DFT results

[HSEsol] MgLu2HfO6 (space group #148): computed E_g = 6.0 eV
[r2SCAN] Ba2CaV2O8 (space group #166): ΔH_f = -3.1 eV per atom
[r2SCAN] stannite-type Cu2CdGeTe4, -0.8% uniaxial strain along [001]: total energy per atom referenced to zero strain = 0.214 meV/atom, uniaxial stress (tension positive) = -0.298 GPa
[r2SCAN] AlB4N4P (space group #160): ΔH_f = -0.7 eV per atom
[HSE06] CdHgS2 (space group P-4m2), at 2 GPa: V/N = 25 Å3/atom
[HISS] vanadium diantimonide (space group #140), -2% biaxial strain in the (110) plane: V/N = 19 Å3/atom [measured: unstrained VSb2 (I4/mcm): volume 20.18 Å³/atom (293 K, diffraction)]
[r2SCAN] Mg3CaO4 (space group #65): V/N = 10 Å3/atom
[HSE06] LaMnSbO6 (space group #149), -2% biaxial strain in the (10-10) plane (remark: without LO-TO splitting): maximum zone-center phonon frequency (no LO-TO splitting) = 724 cm⁻¹
[r2SCAN+rVV10] Au4TeSe (space group P4mm) (remark: doubtful: it includes the strain energy of another functional's geometry): ΔH_f = 0.0 eV per atom
[SCAN+rVV10] HfIr2Pt (space group #65): DOS near E_F (about ±0.4 eV) = 0.379 states/eV per atom
[TM] BeLi2Br4 (space group I-42m): ΔH_f = -1.5 eV per atom
[r2SCAN] Sc2SnSe4 (space group #227), on the lattice of Sc2GeSe4: computed minimum direct band gap = 0.812 eV
[PBEsol+D3(BJ)] β-gallium monoselenide, at 2 GPa: computed minimum direct band gap = 1.006 eV [measured: GaSe (P63/mmc) at ambient pressure: smallest direct gap 1.97 eV (powder, diffuse reflectance)]
[PET-MAD-S 1.6 (machine-learned potential)] CsK2RbAu2P2 (space group #6): lowest zone-center optical phonon frequency (negative if imaginary) = 43.13 cm⁻¹
[PBEsol] Bi4As2SeS3 (space group Cm) (remark: doubtful: the gap is so narrow that the bands may be crossed or inverted): computed E_g = 0.1 eV
[HSEsol] Ru5Cu3 (space group #187), on the lattice of Ru5Pt3: computed E_g = 0.0 eV
[PET-MAD-S 1.6 (machine-learned potential)] PbMg2ZnSe4 (space group #6): bulk modulus B = 39 GPa
[HSE06] Rb4HgP2 (space group #166): computed minimum direct band gap = 1.484 eV
[PET-MAD-S 1.6 (machine-learned potential)] TlMgInCl6 (space group P312): elastic constant C44 = 7.38 GPa, ν (Hill average) = 0.320, speed of sound (longitudinal, polycrystalline) = 3.001 km s⁻¹, shear sound speed (polycrystalline) = 1.544 km s⁻¹, Θ_D (elastic) = 166.4 K
[PET-MAD-S 1.6 (machine-learned potential)] TlGaPAs (space group #160): lowest zone-center optical phonon frequency (negative if imaginary) = 28.74 cm⁻¹
[PBEsol] NbPt3 (space group Pm-3m): ΔH_f = -0.5 eV per atom
[PET-OMat-S (machine-learned potential)] NbNiCuIn (space group #216), on the lattice of HfNiCuIn (remark: without LO-TO splitting): maximum zone-center phonon frequency (no LO-TO splitting) = 168 cm⁻¹
[r2SCAN] Y4AsP2Te (space group #65): lowest zone-center optical phonon frequency (negative if imaginary) = 91.67 cm⁻¹
[PBEsol] Hg4Cd3Se2Te5 (space group #160), on the lattice of Hg4Zn3Se2Te5 (remark: without LO-TO splitting): maximum zone-center phonon frequency (no LO-TO splitting) = 200 cm⁻¹
[PBEsol] Zr2RuIn (space group #123), at 16 GPa: lowest zone-center optical phonon frequency (negative if imaginary) = 109.0 cm⁻¹
[AM05] Mn2CoRu3Sn2 (space group #69) (remark: doubtful: it includes the strain energy of another functional's geometry): ΔE_mix vs. P4/mmm MnCo2Sn and P4/mmm MnRu2Sn = 36.13 meV/atom
[PBEsol] NbNi3Si4 (space group #146): ΔH_f = -0.4 eV per atom
[r2SCAN] Sr3InO (space group #221) (remark: without LO-TO splitting): maximum zone-center phonon frequency (no LO-TO splitting) = 228 cm⁻¹
[PBEsol] LiAg2SbS4 (space group #82), -0.5% uniaxial strain along [110]: lowest zone-center optical phonon frequency (negative if imaginary) = 27.51 cm⁻¹
[r2SCAN] BaSrGa2Ge2 (space group #99): V/N = 28 Å3/atom
[LDA] SrCu4Sb2 (space group #166): lowest zone-center optical phonon frequency (negative if imaginary) = 39.20 cm⁻¹
[r2SCAN] Mg3Ni4Pd2Sb3 (space group #44): computed E_g = 0.0 eV